Simulation summary

Task: estimate the DFT (PBEsol) result for a (110)-oriented surface of B2 potassium chloride (slab thickness = 15.9 Å).
Answer: theoretical lowest direct band-gap energy E_dir 4.396 eV
In experiments on bulk KCl (Fm-3m), the optical gap is 7.8 eV (lowest absorption peak).

Task: estimate the DFT (PBEsol) result for a (001)-oriented surface of orthorhombic cobalt antimony sulfide (Pbca) (slab thickness = 11.5 Å) (remark: doubtful: the gap is so narrow that the bands may be crossed or inverted).
Answer: theoretical lowest direct band-gap energy E_dir 0.145 eV
In the lab, bulk CoSbS (Pbca) shows a band gap of 0.69 eV (thermal gap from high-temperature resistivity, Arrhenius fit of resistivity).

Task: estimate the DFT (PBE) result for trigonal MgCd₂Zn₃O₆ (P31m).
Answer: theoretical lowest direct band-gap energy E_dir 0.692 eV

Q: What does HSE06@PBE give for a (112̄0)-oriented surface of 2H-zinc sulfide (slab thickness = 5.8 Å)?
A: The theoretical lowest direct band-gap energy E_dir is 3.836 eV.
When bulk ZnS (2H, P63mc) is measured, the band gap is 3.91 eV (2 K, gap at Gamma).

Q: What does PBE+D3(BJ) give for a (101̄0)-oriented surface of 4H-silicon carbide (10.7 Å layer with hydrogen surface passivation)?
A: The theoretical lowest direct band-gap energy E_dir is 2.583 eV.
In the lab, bulk SiC (cubic, F-43m) shows a smallest direct gap of 6.0 eV (300 K).

Task: estimate the revPBE result for a (010)-oriented surface of orthorhombic CdZn₂O₃ (Imm2) (slab thickness = 20.4 Å).
Answer: theoretical lowest direct band-gap energy E_dir 0.574 eV

Task: estimate the DFT (r2SCAN) result for a (112̄0)-oriented surface of trigonal Pb₄C₃Ge (P3m1) (slab thickness = 9.8 Å) (remark: doubtful: the gap is so narrow that the bands may be crossed or inverted).
Answer: theoretical lowest direct band-gap energy E_dir 0.108 eV

Q: What does HSE06+D3(BJ) give for tetragonal Mg₂SnSiN₄ (I4̄)?
A: The theoretical lowest direct band-gap energy E_dir is 3.569 eV.

Q: What does HSE06@PBE give for monoclinic Te₅Se (C2)?
A: The theoretical lowest direct band-gap energy E_dir is 0.666 eV.

Task: estimate the hybrid DFT (HSE06) result for the (001) surface of CdSbS2Cl (Pnma) (12.8 Å film).
Answer: theoretical lowest direct band-gap energy E_dir 1.651 eV

Q: What does hybrid DFT (HSE06) give for the (100) surface of GeSc2Te4 (I-4m2) (14.6 Å film)?
A: The theoretical lowest direct band-gap energy E_dir is 1.256 eV.

Task: estimate the HSE06@PBE result for a (101̄1)-oriented surface of corundum-type indium sulfide (slab thickness = 11.0 Å).
Answer: theoretical lowest direct band-gap energy E_dir 1.927 eV
In experiments on bulk In2S3 (β, I41/amd), the smallest direct gap is 2.03 eV (300 K, optical).

Task: estimate the HSE06@PBE result for a 2D slab of trigonal Ga₂SeS (P3̄m1) (thickness 1 layer).
Answer: theoretical lowest direct band-gap energy E_dir 3.242 eV

Q: What does PBE+D3 give for rhombohedral bismuth selenide (R3̄m)?
A: The theoretical lowest direct band-gap energy E_dir is 0.146 eV.
In experiments on Bi2Se3 (R-3m), the band gap is 0.2 eV (trigonal layered, optical measurement).

Task: estimate the HSE06@PBE result for the (010) surface of Ga3As2Sb (Cc) (3.6 Å film).
Answer: theoretical lowest direct band-gap energy E_dir 2.377 eV

Task: estimate the DFT (PBEsol) result for monoclinic ScCu₂InO₄ (C2/m).
Answer: theoretical lowest direct band-gap energy E_dir 1.346 eV